DFT results

Ba2Sc2Te5 (Immm) was studied in DFT-r2SCAN, where its atomic volume equals 34 Å³/atom. Within r²SCAN+U, CoIrO3 (#12) is found to have an atomic volume of 11 Å³/atom. Within DFT-r2SCAN, Mg4Si (Pmmm) is found to have an atomic volume of 22 Å³/atom. SrZnAl2S5 (#33) was studied in DFT-r2SCAN, where its atomic volume equals 23 Å³/atom. Within DFT-r2SCAN, CrIrSi2 (#14) is found to have an atomic volume of 14 Å³/atom. Within r²SCAN+U, NiGe2O5 (P1) is found to have an atomic volume of 10 Å³/atom. Sc2RuZn (#123) was studied in r²SCAN+rVV10, where its atomic volume equals 17 Å³/atom. Zr2VMo5N3 (P4/mmm) was studied in DFT-r2SCAN, where its atomic volume equals 13 Å³/atom. Within DFT-r2SCAN, Sn2Ge (#166) is found to have an atomic volume of 24 Å³/atom. RuSi3 (#1) was studied in DFT-r2SCAN, where its atomic volume equals 16 Å³/atom. TiV2S7 (Pmmn) was studied in r²SCAN+rVV10, where its atomic volume equals 18 Å³/atom. ZnFe2GeN4 (#17) was studied in DFT-r2SCAN, where its atomic volume equals 11 Å³/atom. Ni2InAlO5 (#12) was studied in r²SCAN+U, where its atomic volume equals 11 Å³/atom. In2RuO6 (P2/c) was studied in DFT-r2SCAN, where its atomic volume equals 11 Å³/atom. Measurements on Mn3Si (Fm-3m) find a volume of 11.67 Å³/atom (diffraction). Within DFT-r2SCAN, Mn3Si (trimanganese silicide) (#107) is found to have an atomic volume of 13 Å³/atom. Within DFT-r2SCAN, HfIrZnAl (#216) is found to have an atomic volume of 16 Å³/atom. Ca2MnAsO6 (#9) was studied in DFT-r2SCAN, where its atomic volume equals 11 Å³/atom. Y2In3N5 (P63/mmc) was studied in DFT-r2SCAN, where its atomic volume equals 14 Å³/atom. Within DFT-r2SCAN, Na3PbTi2(CN2)6 (#146) is found to have an atomic volume of 13 Å³/atom. Within DFT-r2SCAN, Sc3TiO2N2 (#123) (NSP calculation) is found to have an atomic volume of 11 Å³/atom. VWSi2 (#31) was studied in DFT-r2SCAN, where its atomic volume equals 13 Å³/atom. CoPd2Te2 (#5) was studied in DFT-PBEsol, where its atomic volume equals 19 Å³/atom. YIn4N5 (#31) was studied in DFT-r2SCAN, where its atomic volume equals 15 Å³/atom. FeMo3O6 (#7) was studied in r²SCANh, where its atomic volume equals 11 Å³/atom. CoCrMoO4 (#74) was studied in r²SCAN+U, where its atomic volume equals 11 Å³/atom. Na7CuOs4Ta4O24 (#146) was studied in r²SCAN+U, where its atomic volume equals 11 Å³/atom. Y2NbS5 (P-1) was studied in r²SCAN+rVV10, where its atomic volume equals 21 Å³/atom. Sr2SnWO6 (P21/c) was studied in DFT-r2SCAN, where its atomic volume equals 15 Å³/atom. Within DFT-r2SCAN, SrYO(BO3) (#189) is found to have an atomic volume of 14 Å³/atom. Hg4SiO4 (P-1) was studied in r²SCAN+rVV10, where its atomic volume equals 17 Å³/atom. Ba2SnMo2N4 (#26) was studied in DFT-r2SCAN, where its atomic volume equals 20 Å³/atom. LiTlCd2FeS4 (#156) was studied in DFT-r2SCAN, where its atomic volume equals 23 Å³/atom.